Simulation summary

Calculations on Y<sub>2</sub>OS<sub>2</sub> (space group No. 72) with r2SCAN yield a formation energy of -2.94 eV atom⁻¹. With PBEsol, we obtain for MgTi<sub>2</sub>Rh<sub>3</sub> (space group No. 123) a formation energy of -0.76 eV atom⁻¹. Calculations on BaSrPBr (space group No. 160) with LAK yield a formation energy of -1.84 eV atom⁻¹. Calculations on scheelite-type LuVO4 (space group I41/a) with PET-OMAD-S (machine-learned potential) yield a V/N of 11.3 A^3/atom. Experimentally, LuVO4 (I41/amd) has a volume of 12.80 Å³/atom (298 K, diffraction). Calculations on ordered Mg<sub>0.5</sub>Zn<sub>0.25</sub>Cd<sub>0.25</sub>Se (space group No. 8) (biaxial ε<sub>∥</sub> = +2%, (010) plane) with HISS yield a computed band gap E<sub>g</sub> of 2.78 eV. With LDA, we obtain for ordered Al<sub>0.5</sub>In<sub>0.5</sub>O (space group No. 107) (uniaxial strain ε = -2% along [110]) a mean clamped-ion dielectric constant of 4.879 and a static refractive index n(0) averaged over directions of 2.209. Calculations on Ta<sub>3</sub>Ga<sub>3</sub>B (space group No. 44) with r2SCAN yield a V/N of 14.6 A^3/atom. Calculations on AgZnGe (space group F-43m) with HSE06 yield a formation energy of 0.21 eV atom⁻¹.